| Crystal | Symmetry | Case | Functional | Remark | Result | lab value |
|---|---|---|---|---|---|---|
| MgMnIn₄S₈ | R3m | Ga_In defect (4-fold site), 1-in-8 replacement | MS0 | not the ground state | density of states within about 0.4 eV of the Fermi energy 0.083 states/eV per atom; spin polarization around the Fermi energy 94.22 %; total magnetization of the cell 9.985 μ_B; maximum site-projected spin moment 4.405 μ_B | - |
| Ta₃Si | P1 | - | r2SCAN+D3(BJ)-ATM | - | density of states within about 0.4 eV of the Fermi energy 0.604 states/eV per atom | - |
| MnFeCo₆Ga₄ | I4/mmm | - | TM | - | density of states within about 0.4 eV of the Fermi energy 0.445 states/eV per atom; spin polarization around the Fermi energy 27.17 %; maximum site-projected spin moment 2.984 μ_B | - |
| La₂Pt₆PdB | R-3m | Ba_La defect, 1-in-8 replacement | DFT (r2SCAN) | - | density of states within about 0.4 eV of the Fermi energy 0.497 states/eV per atom | - |
| Heusler TiCo₂Al | Fm-3m | - | DFT (r2SCAN) | - | density of states within about 0.4 eV of the Fermi energy 0.342 states/eV per atom; spin polarization around the Fermi energy 89.54 %; maximum site-projected spin moment 0.784 μ_B | ordered moment 0.35 μB (for Co) |
| K2AgCuF6 | I4/mmm | neutral F vacancy, 30-atom cell | hybrid DFT (HSE06) | - | density of states within about 0.4 eV of the Fermi energy 0.234 states/eV per atom | - |
| TlIrCrO6 | P312 | - | DFT (r2SCAN) | doubtful | density of states within about 0.4 eV of the Fermi energy 0.393 states/eV per atom; maximum site-projected spin moment 2.055 μ_B | - |
| Ta₆VMo₅C₂N₆ | Cm | two dopants in close proximity | DFT (PBEsol) | - | density of states within about 0.4 eV of the Fermi energy 0.460 states/eV per atom | - |
| Sr₂Ni₃AuSb₄ | C222 | As_Sb defect (site 1 of 3), 1-in-12 replacement | DFT (PBEsol) | - | density of states within about 0.4 eV of the Fermi energy 0.485 states/eV per atom | - |
| FeSn2 | I4/mcm | Na substituting for Fe, 1 in 8 | DFT (PBEsol) | not the ground state | density of states within about 0.4 eV of the Fermi energy 0.630 states/eV per atom; spin polarization around the Fermi energy -26.00 %; total magnetization of the cell 9.896 μ_B; maximum site-projected spin moment 1.952 μ_B | - |
| tetragonal YC2 | I4/mmm | - | HSE12s | - | density of states within about 0.4 eV of the Fermi energy 0.223 states/eV per atom | - |
| niobium(IV) carbide | P-6m2 | - | DFT (LDA) | - | density of states within about 0.4 eV of the Fermi energy 0.763 states/eV per atom | - |